Within SevenNet-0 (machine-learned potential), Nb4Ni3Rh5 (Pm) is found to have an average volume per atom of 14.7 Å3/atom.
C4H12F4O2Se2Sn2 (P-1) was studied in DD-r2SCANH, where its calculated E_gap equals 6.46 eV.
In experiments on CaIn2S4 (Fd-3m), the band gap is 1.98 eV. CaIn2S4 (calcium indium sulfide) (#160) was studied in HSE06+D3(BJ), where its calculated lowest direct band-gap energy E_dir equals 1.826 eV.
Within DFT-r2SCAN, Nb2Co2SiGe (#115) (-2.4% uniaxial strain along [001]) is found to have an electron effective mass m* of 0.23 m₀.
AlAgF6 (#148) (-1% uniaxial strain along [0001]) was studied in DFT-PBEsol, where its E_strain equals 0.315 meV atom⁻¹ and its uniaxial stress (tension positive) equals -0.613 GPa.
ScCuS2 (R-3m) was studied in RPA@r2SCAN, where its formation energy from the elements equals -1.49 eV per atom.
Within mBJ, Al5As3Se3 (Pmm2) is found to have a hole effective mass (harmonic mean over directions) of 1.146 m₀.
Within DFT-PBEsol, RuVO3 (#148) (remark: doubtful: the average over energy may be far from the value at the Fermi level itself, and can even change the other way) is found to have an average DOS within approximately ±0.2 eV of the Fermi level of 0.621 states/eV per atom and a DOS spin polarization near EF of 70.29 %.
V3Pd2Pt (#123) (+1.6% uniaxial strain along [110]) was studied in DFT-r2SCAN, where its unit-cell edge length a equals 2.682 Å, its c equals 11.66 Å, its crystal density equals 11.10 g/cm3, its average distance from each atom to its closest neighbor equals 2.682 Å, its shortest V–X distance (X in the first shell) equals 2.682 Å and its longest center-to-vertex distance in the V coordination polyhedron equals 2.736 Å.
Zr2SiC (#194) was studied in DFT-r2SCAN, where its formation energy from the elements equals -0.87 eV per atom.
Li3MgRu4Zn4 (#8) was studied in DFT-PBEsol, where its average DOS within approximately ±0.4 eV of the Fermi level equals 0.506 states/eV per atom.
Zn2GeSiP4 (#82) was studied in r2SCAN0, where its calculated lowest direct band-gap energy E_dir equals 2.878 eV.
Within PET-MAD-S 1.6 (machine-learned potential), Mg2Zn3S2Te3 (#160) (-1% uniaxial strain along [1-100]) is found to have an average volume per atom of 26.3 Å3/atom.
orthorhombic bismuth nickel oxide (#62) was studied in DFT-r2SCAN (remark: doubtful: a missing or small moment may come from starting with too little spin, or none), where its average DOS within approximately ±0.4 eV of the Fermi level equals 0.389 states/eV per atom.
Experimentally, TiN (Fm-3m) has a volume of 9.51 Å³/atom (diffraction). Within DFT-r2SCAN, TiN (titanium mononitride) (#216) is found to have an average volume per atom of 12.0 Å3/atom.
As measured, ZrO (Fm-3m) has a volume of 12.33 Å³/atom (diffraction). hexagonal zirconium(II) oxide was studied in DFT-PBEsol, where its average volume per atom equals 12.6 Å3/atom.
Ba2NCl (R-3m) was studied in vdW-DF2, where its average volume per atom equals 29.5 Å3/atom.
Within LAK, PtPdSi (#62) is found to have an average DOS within approximately ±0.4 eV of the Fermi level of 0.174 states/eV per atom.
Within PET-OMat-S (machine-learned potential), Ti5Mn3 (#123) is found to have a C44 of 18.20 GPa, a polycrystalline Poisson's ratio ν (Hill average) of 0.381, a polycrystalline longitudinal sound velocity of 5.582 km/s, a S-wave velocity of the polycrystalline material of 2.450 km/s and a ΘD (elastic) of 339.4 K.
RbMoTeO6 (#163) was studied in DFT-HSE06, where its calculated E_gap equals 0.00 eV.
Within DFT-HSE06, Th3P4-type Sm3S4 (on the lattice of La3S4) is found to have a calculated E_gap of 0.00 eV.
Al4SiO4 (#36) was studied in DFT-PBEsol, where its electron effective mass m* equals 0.33 m₀.
Within BEEF-vdW, Zr4IrRhCo2 (#38) is found to have an average DOS within approximately ±0.2 eV of the Fermi level of 0.539 states/eV per atom.
FeIr2Zn (#166) (spins parallel) was studied in DFT-PBEsol, where its unit-cell edge length a equals 2.701 Å, its c equals 25.20 Å, its crystal density equals 15.82 g/cm3 and its average distance from each atom to its closest neighbor equals 2.589 Å.
SeOH2 (#29) (at 4.5 GPa) was studied in rev-vdW-DF2, where its electron effective mass m* equals 0.33 m₀.
Ti5TaRu6 (#65) (-3% biaxial strain in the (100) plane) was studied in vdW-DF2, where its calculated E_gap equals 0.00 eV.
Within TPSS, MgLaNi2Ga2 (#164) (remark: doubtful: it includes the strain energy of another functional's geometry) is found to have a formation energy from the elements of -0.47 eV per atom.
In6N3As2Sb (Cm) was studied in PET-MAD-S 1.6 (machine-learned potential), where its formation energy from the elements equals -0.03 eV per atom.
Within DFT-HSE06, Pd4AuAgSn4 (#6) is found to have a calculated E_gap of 0.00 eV.
Within HISS, V6SnGe (#200) is found to have a bulk modulus B0 of 207 GPa.
C2N2Se3 (#62) (at 2 GPa) was studied in r2SCAN+D3(BJ), where its electron effective mass m* equals 0.63 m₀.
Within rVV10, C7Cl9N (#43) is found to have a formation energy from the elements of -0.15 eV per atom.